First-principles data

HSE06 gives the Ag_Pt defect in delafossite PtCoO2 (25% Ag) a N(E) within ~0.4 eV of E_F of 0.129 states/eV per atom. rVV10 gives ScIBr (space group P21/m) an incompressibility of 23 GPa. HSE12s gives a (0 0 1) slab of monoclinic NbPt2Pd6 (space group C2/m, #12) (11.8 Å film) an E_vac − E_F of 4.97 eV. r²SCAN gives the Co_Pd defect in trigonal Pd2In3 (space group P-3m1, #164) (1 in 12) a N(E) within ~0.4 eV of E_F of 0.301 states/eV per atom. optB88-vdW predicts that the V_Sc^0 defect in cubic ScNi4Cu (space group F-43m, #216) (24-atom cell) has a N(E) within ~0.4 eV of E_F of 1.021 states/eV per atom. GGA-PBEsol gives a (100) film of La5Ir2Zn5 (about 12 Å thick (on the ordered crystal's own axes)) a N(E) within ~0.2 eV of E_F of 0.865 states/eV per atom. MS0 gives the Na_Sr defect in rhombohedral Sr2MgRhO6 (space group R-3, #148) (1 in 6) (remark: not the ground state) a N(E) within ~0.4 eV of E_F of 0.339 states/eV per atom, a spin polarization near the Fermi level of -46.27 %, a net magnetic moment of the simulation cell (spin only) of 9.999 μ_B and a maximum local spin moment of 1.408 μ_B. GGA-PBEsol gives rhombohedral MgAl2O4 (space group R3m, #160) a cell volume per atom of 9.5 A^3/atom. Experiment gives MgAl2O4 (Fd-3m) a volume of 9.42 Å³/atom (diffraction).